Calculated properties

Calculations on beta-quartz GeO2 (P6222) with GW (G0W0@PBE) yield a theoretical electronic band gap of 5.8 eV. In the lab, GeO2 (rutile, P42/mnm) shows a band gap of 4.6 eV (single crystal, spectroscopic ellipsometry).
With PBE+D3(BJ), we obtain for tantalum dioxide (R3m) a theoretical electronic band gap of 0.0 eV. When TaO2 (P42/mnm) is measured, the band gap is 0.3 eV (film, spectroscopic ellipsometry).
Calculations on Mg2PbSnS4 (Cmmm) with DFT-PBEsol yield a theoretical electronic band gap of 0.0 eV.
Calculations on LaPb2TaO6 (R3) (R3-ordered, unlike-pair fraction 64%) with HSE06@PBE yield a theoretical electronic band gap of 3.4 eV.
With AM05, we obtain for PbGe (F-43m) (on the lattice of SnGe) a theoretical electronic band gap of 0.0 eV.
Calculations on O3-type sodium chromite (-3% [1-100] uniaxial strain) with DFT-r2SCAN (remark: not the ground state) yield a theoretical electronic band gap of 2.3 eV.
With PBEsol+U, we obtain for HfZr2SnO8 (Pmm2) a theoretical electronic band gap of 2.4 eV.
Calculations on MoSeTe (P-6m2) (+1.2% biaxial strain parallel to (0001)) with HSE06@PBE yield a theoretical electronic band gap of 0.9 eV.
Calculations on Ta3W2C5 (C2/m) with DFT-r2SCAN yield a theoretical electronic band gap of 0.0 eV.
Calculations on Zr4CN3 (Pm-3m) (at 7.5 GPa) with DFT-r2SCAN yield a theoretical electronic band gap of 0.0 eV.
Calculations on KCuTiN2 (P-4m2) (+1% biaxial strain parallel to (001)) with GW (G0W0@LDA) yield a theoretical electronic band gap of 1.5 eV.
With DFT (LDA), we obtain for Sn2Sb2Se5 (Cm) (-1% [100] uniaxial strain) a theoretical electronic band gap of 0.0 eV.
With PBE0@PBE, we obtain for lanthanum yttrium oxide (P21/m) a theoretical electronic band gap of 6.6 eV.
With HSE06@PBE, we obtain for CaIn2Se4 (I-42m) a theoretical electronic band gap of 1.8 eV.
With DFT-r2SCAN, we obtain for open-framework silicon (Si24) a theoretical electronic band gap of 0.7 eV. When it is measured, the band gap is 1.3 eV (Si24, orthorhombic, direct, approximate value).
Calculations on CdSnPSb (R3m) (at 2 GPa) with DFT-PBEsol yield a theoretical electronic band gap of 0.0 eV.
With vdW-DF, we obtain for CdZn3S3Se (P3m1) (+1.5% biaxial strain parallel to (0001)) a theoretical electronic band gap of 1.2 eV.
Calculations on LuScO2Br2 (P4mm) with PBE0 yield a theoretical electronic band gap of 5.6 eV.
Calculations on columbite titanium dioxide (+1% biaxial strain in (010), no Poisson relaxation) with GFN1-xTB (tight binding) yield a theoretical electronic band gap of 2.0 eV. When TiO2 (Pbcn) is measured, the band gap is 3.18 eV (powder, nanostructure, valence-loss EELS and UV-VIS diffuse reflectance).
With HSE06@PBE, we obtain for MgSiSb2 (Pna21) a theoretical electronic band gap of 1.2 eV.
With HSE06@PBE, we obtain for PbCdTe2 (Cm) a theoretical electronic band gap of 1.0 eV.
Calculations on a 2D sheet of GeBi2Se2Te2 (uniaxial strain ε_yy = +1%, y in-plane and ⊥ shortest lattice vector) with PW91 yield a theoretical electronic band gap of 0.0 eV.
Calculations on 1T-tin diselenide (+1% biaxial strain parallel to (0001)) with HSE06@PBE yield a theoretical electronic band gap of 0.8 eV. In the lab, unstrained SnSe2 (CdI2 type, P-3m1) shows a band gap of 0.97 eV (single crystal, 300 K, indirect, forbidden transitions, optical absorption edge).
With DFT-PBE, we obtain for a sheet of CrSe2 (+4% uniaxial strain in its plane, at right angles to a shortest lattice vector) a theoretical electronic band gap of 0.0 eV.